Simulation summary

Crystal; Symmetry; System; Theory; Remark; Result; measured
Cs2NaCl3; P-3m1; -; GGA-PBEsol; -; frequency of the lowest Γ-point optical mode (negative values denote imaginary frequencies) 43.18 cm^-1; -
TaRuCoAl; P4mm; -; GGA-PBEsol; -; mean atomic volume 13.6 Å³ per atom; -
ZrMg₁₄Ca; P6̄m2; -; LDA; -; density of states N(E) averaged over approximately E_F ± 0.4 eV 0.567 states/eV per atom; -
monoclinic InSe; -; uniaxial [010] strain of +2.25%; PBE+D3(BJ); without LO-TO splitting; highest-frequency Γ mode without LO–TO splitting 210 cm^-1; unstrained InSe (γ (3R), R3m): highest zone-centre phonon = 225 cm⁻¹ (single crystal, A1 nonpolar mode, Raman scattering)
KO₃Br; R3m; -; GGA-PBE; without LO-TO splitting; highest-frequency Γ mode without LO–TO splitting 759 cm^-1; -
Al2PN; P-4m2; -; GGA-PBE; -; formation enthalpy -0.71 eV/atom; -
Fe3Co2Pd5; C2/m; +0.8% biaxial strain in the (100) plane; GGA-PBE; -; mean atomic volume 13.8 Å³ per atom; -
NbTaO₄; Cmmm; -; LDA; doubtful: it includes the strain energy of another functional's geometry; formation enthalpy -2.94 eV/atom; -
SnVO₄; Cmmm; -; revTPSS; -; total magnetic moment per atom 0.17 μB per atom; -
AlBN₂; R3m; (0001) in-plane biaxial strain of +2%, no out-of-plane cell relaxation; GGA-PBEsol; -; "energy relative to the unstrained structure 11.62 meV atom⁻¹; direction-averaged in-plane stress σ_ip (positive for tension) 11.12 GPa"; -
SnGe₂SiO₈; P3; 5 GPa; GGA-PBE; -; reciprocal of the direction-averaged inverse hole effective mass 2.586 m_e; -
MnRh2Lu; Fm-3m; on the lattice of MnRh2Ti; GGA-PBEsol; -; "density of states N(E) averaged over approximately E_F ± 0.2 eV 0.382 states/eV per atom; Fermi velocity averaged over the Fermi surface 2.843 10⁵ m/s; DOS spin polarization near E_F 21.19 %; G_VRH 84.02 GPa; Young's modulus (Voigt–Reuss–Hill average) 227.5 GPa; c11 340.1 GPa"; -
potarite (HgPd); P4/mmm; -; r²SCAN; -; "density of states N(E) averaged over approximately E_F ± 0.2 eV 0.254 states/eV per atom; Fermi velocity averaged over the Fermi surface 10.01 10⁵ m/s"; -
Li2VSe2; P-4m2; -; GGA-PBE; -; "unit-cell parameter a 4.227 Å; c lattice constant 6.006 Å; crystallographic density D_x 3.447 g/cm3; mean nearest-neighbour (NN) spacing 2.560 Å"; -
1T-PtSe2; P-3m1; at 3 GPa; LDA; -; density of states N(E) averaged over approximately E_F ± 0.2 eV 0.251 states/eV per atom; -
GeSi₂; P3̄m1; under biaxial strain of -2.4% in the (0001) plane; Tersoff (force field); -; mean atomic volume 20.1 Å³ per atom; -
MgCd2ZnTe4; I-4; -; PET-OMAD-S+D3(BJ) (machine-learned potential); -; "G_VRH 14.46 GPa; Young's modulus (Voigt–Reuss–Hill average) 39.19 GPa; c11 56.54 GPa; c12 39.44 GPa; c13 39.42 GPa; c33 57.26 GPa"; -
InCuAgNi; Pmmm; constrained to the PtAgCuIn lattice; AM05; -; "density of states N(E) averaged over approximately E_F ± 0.2 eV 0.516 states/eV per atom; Fermi velocity averaged over the Fermi surface 5.755 10⁵ m/s; maximum local spin moment 0.000 Bohr magnetons"; -
anti-Ruddlesden-Popper Ca₄Sb₂O; -; -; GGA-PBEsol; -; mean atomic volume 24.9 Å³ per atom; volume = 25.53 Å³/atom (diffraction)
NaCl-type LaSb; -; 1 GPa; AM05; -; mean atomic volume 33.1 Å³ per atom; LaSb (Fm-3m) at ambient pressure: volume = 34.35 Å³/atom (diffraction)
FeRuBi₂O₆; R3; under biaxial strain of -0.5% in the (0001) plane; MACE-MPA-0 (machine-learned potential); -; mean atomic volume 12.9 Å³ per atom; -
HfZrPb₂O₆; P4/mmm; -; SevenNet-l3i5 (machine-learned potential); -; c44 62.19 GPa; -
Mn4OF6; Ccce; -; r²SCAN; -; maximum local spin moment 4.600 Bohr magnetons; -
Sn₄SSeTe₂; Pm; -; rev-vdW-DF2; -; mean distance between the tin site and the 3 closest atoms 2.878 Å; -
CdAs; Fm3̄m; -; PET-OMAD-S (machine-learned potential); -; relative energy vs. the Pbca polymorph 184.5 meV atom⁻¹; -
AlB₇P₈; Imm2; 1.5 GPa; optB88-vdW; -; mean atomic volume 16.7 Å³ per atom; -
B3 TiN; -; -; optB88-vdW; -; calculated energy gap 0.00 eV; TiN (rock-salt (B1), Fm-3m): band gap = 0 eV (a metal, no gap)
NiPtCo₂; Cmmm; uniaxial [001] strain of -1.5%; GGA-PBEsol; -; "unit-cell parameter a 5.050 Å; b-axis lattice constant 7.281 Å; c lattice constant 2.542 Å; crystallographic density D_x 13.21 g/cm3; mean nearest-neighbour (NN) spacing 2.525 Å; d_min(Ni–first shell) 2.525 Å"; -
Ga₈CuSc₂; P4/mmm; -; r²SCAN+SOC; doubtful: it includes the strain energy of another functional's geometry; formation enthalpy -0.39 eV/atom; -
AlB₂P₃; Cmcm; 4 GPa; rev-vdW-DF2; -; mean atomic volume 13.4 Å³ per atom; -
Al₂NiRu; P4mm; uniaxial [001] strain of +1.5%; RPBE; -; mean atomic volume 13.2 Å³ per atom; -
WMnSrBaO₆; F4̄3m; 16 GPa; GGA-PBEsol; -; maximum local spin moment 1.292 Bohr magnetons; -